{"compound": "Ta3SiGe4", "space_group": "P-43m", "method": "WC", "formation energy [eV/atom]": 0.9}
{"compound": "BiCuTi", "space_group": "P6_3/mmc", "method": "DFT (PBE)", "formation energy [eV/atom]": 0.1}
{"compound": "GaInSe3", "space_group": "I4/mcm", "method": "r2SCAN meta-GGA", "density of states within about 0.2 eV of the Fermi level [states/eV per atom]": 0.332}
{"compound": "AlMn6BSb", "space_group": "P-6", "system": "antiferromagnetic order between adjacent (0001) planes", "method": "DFT (PBE)", "density of states within about 0.2 eV of the Fermi level [states/eV per atom]": 0.763, "spin polarisation near the Fermi level [%]": 81.11, "largest spin moment on one atom [μB]": 2.840, "energy relative to the ferromagnetic start [meV per Mn atom]": -0.40}
{"compound": "AgLaO2", "space_group": "P-6m2", "system": "-4.5% biaxial strain parallel to (0001), zero out-of-plane strain", "method": "DFT (PBE)", "density of states at the Fermi level [states/eV per atom]": 0.034, "energy relative to the unstrained cell [meV/atom]": 50.17, "mean in-plane stress, positive in tension [GPa]": -10.95}
{"compound": "NbTi2Hf3N6", "space_group": "Amm2", "system": "+1.5% axial strain in the [100] direction", "method": "PET-MAD-S 1.6 (machine-learned potential)", "volume [Å³/atom]": 11}
{"compound": "1T-chromium diselenide", "system": "under biaxial strain of +3% in the (0001) plane", "method": "rev-vdW-DF2", "volume [Å³/atom]": 20}
{"compound": "PbPdAg2O4", "space_group": "I-4m2", "method": "DFT (PBE)", "volume [Å³/atom]": 14}
{"compound": "ordered W0.25Mo0.75N", "space_group": "P-3m1", "method": "DFT-LDA", "density of states within about 0.4 eV of the Fermi level [states/eV per atom]": 0.392}
{"compound": "Sn3CdO4", "space_group": "Cm", "method": "rev-vdW-DF2", "theoretical smallest direct gap [eV]": 0.975}
{"compound": "Bi3SbS3Te3", "space_group": "R3m", "system": "+2% axial strain in the [1-100] direction", "method": "DFT-LDA", "volume [Å³/atom]": 28}
{"compound": "B20 PtAl", "space_group": "P213", "method": "MEAM (force field)", "longitudinal speed of sound in a polycrystal [km/s]": 5.006, "transverse speed of sound in a polycrystal [km/s]": 2.412, "elastic Debye temperature [K]": 331.1}
{"compound": "ordered Sn0.8Ge0.2SSe", "space_group": "P3m1", "method": "PET-OMat-S+D3(BJ) (machine-learned potential)", "volume [Å³/atom]": 23}
{"compound": "NbNBr", "space_group": "Pmn2_1", "system": "+1% axial strain in the [100] direction", "method": "rev-vdW-DF2", "volume [Å³/atom]": 22}
{"compound": "ordered Ga0.875In0.125As", "space_group": "Pm", "method": "r2SCAN meta-GGA", "mean electron effective mass [m_e]": 0.05}
{"compound": "MoNi2Al", "space_group": "Fm-3m", "method": "DFT (PBEsol)", "density of states within about 0.2 eV of the Fermi level [states/eV per atom]": 0.827, "mean Fermi velocity [10⁵ m/s]": 3.264, "shear modulus (Hill average) [GPa]": 48.02, "Young's modulus (Hill average) [GPa]": 134.2, "elastic constant C11 [GPa]": 233.1, "elastic constant C12 [GPa]": 209.1}
{"compound": "ordered Sc0.75In0.125Al0.125N", "space_group": "P-42m", "method": "PET-OMAD-S (machine-learned potential)", "remark": "without LO-TO splitting", "highest zone-center phonon frequency [cm-1]": 671}
{"compound": "ordered Ga0.5Al0.5P0.5Sb0.5", "space_group": "R3m", "method": "GW (G0W0@PBE)", "theoretical smallest direct gap [eV]": 0.953}
{"compound": "SnW3C", "space_group": "Pm-3m", "method": "r2SCAN meta-GGA", "volume [Å³/atom]": 15}
{"compound": "NbS2Cl2", "space_group": "C2/m", "system": "-3.6% axial strain in the [001] direction", "method": "GW (G0W0@PBEsol)", "theoretical smallest direct gap [eV]": 2.379}
{"compound": "goethite (HFeO2)", "method": "DFT (PBE)", "lattice constant a [Å]": 10.03, "lattice constant b [Å]": 3.020, "lattice constant c [Å]": 4.662, "density [g/cm³]": 4.181, "mean distance to the nearest neighbour [Å]": 1.434, "lab value": "a = 9.951, b = 3.018, c = 4.598 Å (273 K, diffraction, on the paper's own axes), density 4.28 g/cm³ (goethite, natural mineral, given as specific gravity)"}
{"compound": "baddeleyite (zirconium dioxide)", "system": "under biaxial strain of +0.8% in the (010) plane", "method": "MACE-MPA-0 (machine-learned potential)", "energy relative to the unstrained cell [meV/atom]": 1.330, "mean in-plane stress, positive in tension [GPa]": 2.207}
{"compound": "boron phosphide (BP)", "space_group": "P6_3/mmc", "method": "DFT-LDA", "remark": "doubtful: it includes the strain energy of another functional's geometry", "energy relative to the zinc blende structure [meV/atom]": 1118}
{"compound": "CoSc2SiN4", "space_group": "P-6m2", "method": "DFT (PBEsol)", "largest spin moment on one atom [μB]": 1.081}